First-principles data

CsVOCl<sub>4</sub> [C2] was studied in HSE06, where its calculated bandgap equals 2.67 eV.
Al<sub>2</sub>In<sub>2</sub>PAsSb<sub>2</sub> [Cm] (uniaxial strain ε = -1% along [100]) was studied in HSE06, where its calculated min. direct gap equals 0.445 eV, its strain energy E<sub>s</sub> equals 0.882 meV atom⁻¹ and its uniaxial tensile stress (negative in compression) equals -1.008 GPa.
KIBr2 [P63/mmc] was studied in SevenNet-l3i5 (machine-learned potential), where its V/N equals 49.3 Å³/atom.
Within rVV10, Bi<sub>2</sub>S<sub>2</sub>Se [R-3m] is found to have a calculated min. direct gap of 0.533 eV.
stannite Cu2CdSnSe4 [I-42m] (+3% uniaxial strain along [001]) was studied in r²SCAN, where its wavenumber of the lowest-lying optical phonon at the Brillouin zone centre (negative if imaginary) equals 49.54 cm^-1.
Within GGA-PBEsol, Ga<sub>4</sub>PSb<sub>3</sub> [Cm] (remark: without LO-TO splitting) is found to have a highest Γ-point phonon frequency of 317 cm^-1.
tripotassium orthovanadate [I-42m] ((001) in-plane biaxial strain of +2%) was studied in GGA-PBEsol, where its V/N equals 20.0 Å³/atom. When unstrained K3VO4 (I-42m) is measured, the volume is 17.82 Å³/atom (diffraction).
Within r²SCAN, NbAu4 [I4/m] (-2.4% uniaxial strain along [001]) is found to have a density of electronic states g(E) within roughly 0.2 eV on either side of the Fermi level of 0.941 states/eV per atom, a strain energy E<sub>s</sub> of 2.242 meV atom⁻¹ and a uniaxial tensile stress (negative in compression) of -1.240 GPa.